RbAmCO5 (P63/mmc) / PBEsol / largest spin moment on one atom 3.326 μB
AmCl3 (P63/m), (0001) surface, 8.2 Å film / GAM / largest spin moment on one atom 6.316 μB
CrKS2 (10-10) surface (P-3m1, #164), thickness t = 6.2 Å / r2SCAN / largest spin moment on one atom 3.098 μB
TiIrCoSi (F-43m) / WC (remark: not the ground state) / largest spin moment on one atom 1.469 μB
Fe (Fm-3m), (111) surface, 7.9 Å film / PBEsol (remark: doubtful) / largest spin moment on one atom 1.642 μB
RuRb2I6 (111) surface (Fm-3m, #225), thickness t = 12.7 Å / WC / largest spin moment on one atom 1.382 μB
MnB2 (P6/mmm, #191) / HSE06 / largest spin moment on one atom 3.305 μB [observed: ordered moment = 2.6 μB (powder, for Mn, neutron diffraction)]
TiSi4C5 (Imm2, #44), neutral Ti monovacancy, 50 atoms per supercell / HSE06 (remark: doubtful: two programs disagree under PBEsol) / largest spin moment on one atom 0.480 μB
powellite (MoCaO4), substitutional H impurity at the O site, sublattice concentration 1/16 / r2SCAN (remark: doubtful: two programs disagree under PBEsol) / largest spin moment on one atom 0.459 μB
Mn8Ta3Hf (P3m1, #156) / r2SCAN (remark: doubtful) / largest spin moment on one atom 2.667 μB
cubic double perovskite NbAlSr2O6, substitutional In impurity at the Nb site, sublattice concentration 1/4 / r2SCAN+D3(BJ) / largest spin moment on one atom 0.156 μB
Sn2FeLiO6 (C2/c, #15) / HLE16 (remark: not the ground state) / largest spin moment on one atom 3.957 μB
MgInVCl6 (P312), (11-20) surface, 9.5 Å film / optB88-vdW / largest spin moment on one atom 2.074 μB
Ni2CoNaO6 (010) surface (C2/m, #12), thickness t = 12.5 Å / HSE06 / largest spin moment on one atom 0.859 μB
La2O3 (C2/m, #12), substitutional N impurity at the O site (6-fold site), (11-20)-oriented, in-plane biaxial strain of -1%, 1 of 18 sites doped / vdW-DF-C09 / largest spin moment on one atom 0.696 μB
MnBaP2Se8 (P-3, #147) / r2SCAN / largest spin moment on one atom 3.421 μB
CrPdNa2F7 (Imma, #74) / HSE06 / largest spin moment on one atom 2.345 μB
Co3CsO6 (010) surface (C2/m, #12), thickness t = 8.4 Å / r2SCAN+rVV10 / largest spin moment on one atom 2.056 μB
MnNa2SiO4 (Pc, #7) / r2SCAN+rVV10 / largest spin moment on one atom 4.174 μB
In18Ga6SbSe23 (P31m) / rVV10 (remark: doubtful) / largest spin moment on one atom 0.021 μB
NiF3 (11-20) surface (R-3, #148), thickness t = 4.8 Å / r2SCAN / largest spin moment on one atom 0.906 μB
rock-salt CaO (Fm-3m), Si substituting for O, 1 in 16 / r2SCAN (remark: doubtful) / largest spin moment on one atom 0.894 μB
akimotoite (MgSiO3), substitutional Re impurity at the Si site, sublattice concentration 1/8 / r2SCAN (remark: doubtful: differences from other cells or methods may come from unequal k-meshes, smearings or other settings) / largest spin moment on one atom 1.681 μB
TiNaCs2Cl6, (110)-oriented film, around 11 angstroms thick, outermost chlorine swapped out for fluorine / r2SCAN / largest spin moment on one atom 0.893 μB
perovskite TiMnO3 (100) surface, thickness t = 10.6 Å / PBEsol (remark: not the ground state) / largest spin moment on one atom 3.838 μB
rhombohedral CrCl3, isolated sheet, 2-layer / LDA / largest spin moment on one atom 2.693 μB / magnetocrystalline anisotropy (positive for an easy axis) 0.008 meV/atom / magnetocrystalline anisotropy per area of the film (positive for an easy axis) 0.065 mJ/m² / orbital moment of the most magnetic element -0.028 μB
MnYCsBr6 (P312, #149) / HISS / largest spin moment on one atom 4.713 μB
RuMgO4, (001)-oriented film, thickness ≈ 8 Å, indexed as {101} in the underlying tetragonal cell, S substituted for the outermost O / HSE06 / largest spin moment on one atom 1.075 μB
InCa3N3 (Cmcm, #63), neutral N self-interstitial, 28 atoms per supercell / LAK (remark: doubtful: the result may have an error that comes from the set-up or the analysis) / largest spin moment on one atom 0.107 μB
NbFePbBaO6 (F-43m, #216) / PBEsol / largest spin moment on one atom 3.917 μB / energy of mixing from Ba2FeNbO6 and Pb2FeNbO6 in the Fm-3m structure 0.349 meV/atom
IrBaGeO6 (11-20) surface (P312, #149), thickness t = 7.7 Å / HSE06 (remark: not the ground state) / largest spin moment on one atom 1.299 μB
Hg2CuTi-type CoMn2Ge / r2SCAN / largest spin moment on one atom 3.832 μB